{"formula": "Ti₃Co₃Ge₂Si", "sg": "P6̄2m", "xc": "PET-OMat-S (machine-learned potential)", "Voigt–Reuss–Hill shear modulus [GPa]": 83.14, "VRH Young's modulus [GPa]": 214.1, "elastic tensor component C11 [GPa]": 264.2, "elastic tensor component C12 [GPa]": 107.8, "elastic tensor component C13 [GPa]": 129.3, "elastic tensor component C33 [GPa]": 252.9}
{"formula": "NbVW2", "sg": "P2/m", "case": "P2/m order with 50% unlike pairs", "xc": "GGA-PBE", "calculated energy band gap [eV]": 0.0}
{"formula": "RhCu", "sg": "R3̄m", "xc": "GGA-PBE", "average volume per atom [A^3/atom]": 13}
{"formula": "M'-YTaO₄", "case": "initial space group P2/c", "xc": "GGA-PBE", "calculated energy band gap [eV]": 4.1, "experiment": "optical gap 5.1 eV (at an unstated temperature, from absorption and luminescence, on a powder)"}
{"formula": "YAlN₂", "sg": "R3̄m", "xc": "GGA-PBE", "harmonic mean of the directional hole effective masses [m₀]": 0.443}
{"formula": "Ge₂ZrTiO₆", "sg": "R3m", "case": "-1.2% axial strain in the [0001] direction", "xc": "GGA-PBEsol", "strain averaged over the two transverse directions [%]": 0.248}
{"formula": "Ti₃Mn₃InP", "sg": "Amm2", "xc": "r²SCAN", "remark": "doubtful", "magnetic moment per atom [Bohr magnetons per atom]": 0.5}
{"formula": "CdBiO₂Cl", "sg": "Cmcm", "xc": "GGA-PBEsol", "calculated minimum direct band gap [eV]": 1.524}
{"formula": "PtCo3GeSi3", "sg": "Pm", "case": "-1.2% biaxial strain in the (001) plane", "xc": "GGA-PBE", "DOS at EF [states/eV per atom]": 0.285, "elastic strain energy [meV per atom]": 3.574, "average in-plane stress (σxx + σyy)/2 (tensile > 0) [GPa]": -3.791}
{"formula": "NbWAl₁₀", "sg": "P312", "case": "(0001) plane strained biaxially by -0.75%", "xc": "GGA-PBE", "remark": "doubtful", "average DOS within approximately ±0.4 eV of the Fermi level [states/eV per atom]": 0.306}
{"formula": "WZ InAs", "xc": "PET-OMAD-S (machine-learned potential)", "bulk modulus B0 [GPa]": 52, "experiment": "InAs (F-43m): bulk modulus 57.94 GPa"}
{"formula": "Ti₂Co₂Cd", "sg": "P4/mbm", "xc": "GGA-PBE", "average volume per atom [A^3/atom]": 15}
{"formula": "BiInSe₂Te", "sg": "R3m", "xc": "PBE0@PBE", "calculated energy band gap [eV]": 1.2}
{"formula": "Cd₂CuO₃", "sg": "Immm", "case": "(100) plane strained biaxially by -0.5%", "xc": "PET-OMAD-S (machine-learned potential)", "elastic strain energy [meV per atom]": 0.618, "average in-plane stress (σxx + σyy)/2 (tensile > 0) [GPa]": -1.703}
{"formula": "MoSeTe", "case": "free-standing 2D crystal", "xc": "AM05", "remark": "doubtful", "electron affinity (EA) [eV]": 4.2}
{"formula": "CoB₂SnO₆", "sg": "R3̄", "xc": "PBE+U", "a [angstrom]": 4.779, "c-axis length [angstrom]": 15.12, "experiment": "a = 4.723, c = 14.911 Å (300 K, powder X-ray diffraction)"}